Computed values

| formula | space group | measured | method | V/N [Å³ per atom] |
|---|---|---|---|---|
| Ca$_{4}$RhH$_{12}$ | #229 | - | r2SCAN | 10.3 |
| KCaBi | #62 | - | r2SCAN+rVV10 | 37.2 |
| Bi2ZrTiO7 | P41 | - | r2SCANh | 13.9 |
| W2N3 | P63/mmc | - | rev-vdW-DF2 | 11.3 |
| Zr$_{2}$CN | #123 | - | r2SCAN | 12.6 |
| rock-salt AgF | Fm-3m | volume = 14.89 Å³/atom (diffraction) | r2SCAN+rVV10 | 14.6 |
| LiTiWO$_{4}$ | #91 | - | r2SCAN+U | 11.2 |
| Ti5ZnB8 | P-6m2, No. 187 | - | r2SCAN | 9.7 |
| LuSe | P-6m2 | LuSe (Fm-3m): volume = 21.67 Å³/atom (diffraction) | PBEsol | 21.9 |
| CuZn2Te2I | P3m1 | - | HSEsol | 27.7 |
| ZrAuIn | F-43m | - | r2SCAN | 22.5 |
| Mg3Al2B8O | R-3m | - | r2SCAN | 9.0 |
| Mg3Pd(OH)6Cl2 | C2/m | - | r2SCAN+rVV10 | 11.1 |
| Ac$_{3}$SbO$_{3}$ | #62 | - | r2SCAN | 24.8 |
| In$_{5}$Ga$_{2}$N$_{7}$ | #144 | - | r2SCAN | 14.3 |
| η-Ta2N3 | Pnma | - | r2SCAN | 9.9 |
| silver | - | volume = 17.06 Å³/atom (diffraction) | r2SCAN | 17.3 |
| W$_{3}$Si$_{2}$O$_{12}$ | #60 | - | r2SCAN+U | 14.9 |
| ordered Mg$_{0.5}$Zn$_{0.5}$Sb$_{2}$ | #14 | - | r2SCAN+rVV10 | 32.8 |
| TiGeO$_{4}$ | #82 | - | HSE06 | 21.3 |
| copper(I) sulfide | #164 | Cu2S (P43212): volume = 15.02 Å³/atom (diffraction) | HSE06+D3 | 13.6 |
| AlB2-type manganese diboride | - | volume = 7.92 Å³/atom (diffraction) | r2SCAN | 7.9 |
| Ta$_{3}$Rh$_{4}$In$_{2}$Sb$_{3}$ | #215 | - | r2SCAN+rVV10 | 19.6 |
| Na$_{2}$SbBr$_{5}$ | #5 | - | r2SCAN+rVV10 | 31.1 |